Calculated properties

We ran r2SCAN on Co7Hf2 [Fmmm] and found that its theoretical electronic band gap is 0.0 eV.
We ran DD-RSH-CAM with spin-orbit coupling on MnTaTe [F-43m] and found that its theoretical electronic band gap is 0.7 eV.
We ran r2SCAN+U+rVV10 on K5MnZrNbO5F6 [P-421m] and found that its theoretical electronic band gap is 2.5 eV.
We ran r2SCAN on K3Ag [C2/m] and found that its theoretical electronic band gap is 0.0 eV.
When ordered ZnSiAs1.5P0.5 [C2] is calculated with DD-RSH-CAM with spin-orbit coupling, the theoretical electronic band gap is 1.8 eV.
We ran r2SCAN on BeNO2P [Cc] and found that its theoretical electronic band gap is 6.0 eV.
We ran HSE06 on chrysoberyl (Al2BeO4) and found that its theoretical electronic band gap is 8.3 eV. Measurements on Al2BeO4 (Pnma) find a band gap of 9.0 eV (approximate value).
When PSi [P6_3/mmc] is calculated with HSE06+D3, the theoretical electronic band gap is 0.4 eV. In experiments on PSi (Cmc21), the band gap is 1.71 eV.
We ran HSE06 on AlBCaS4 [Ama2] and found that its theoretical electronic band gap is 4.1 eV.
When Cs2Rb2Ag2In5GaTe12 [C2/c] is calculated with HSE06, the theoretical electronic band gap is 1.9 eV.
We ran HSE06 on Ag3P6Si3Sn2 [I-43m] and found that its theoretical electronic band gap is 0.5 eV.
When Al6O20SiTe3 [Cmmm] is calculated with r2SCAN, the theoretical electronic band gap is 2.5 eV.
When F14KrMg2Ti2 [P-1] is calculated with HSE06, the theoretical electronic band gap is 5.2 eV.
When Be3CuGaO5 [R3m] is calculated with HSEsol, the theoretical electronic band gap is 3.7 eV.
We ran r2SCANh on HV2 [P4_2/mnm] and found that its theoretical electronic band gap is 0.0 eV. Experiment gives VH0.5 (alloy) a band gap of 0 eV (a metal, no gap).
We ran r2SCAN on O6Pt2Ti [P-31m] and found that its theoretical electronic band gap is 1.1 eV.